| Formula | Space group | System | Theory | Volume per atom [A^3/atom] | lab value |
|---|---|---|---|---|---|
| NbCrAlC | P63mc | - | MACE-MPA-0 (machine-learned potential) | 13 | - |
| 2H-WSe2 | P63/mmc | +2% biaxial strain in the (0001) plane | PET-OMat-S+D3(BJ) (machine-learned potential) | 21 | unstrained WSe2 (P63/mmc): volume 20.26 Å³/atom (diffraction) |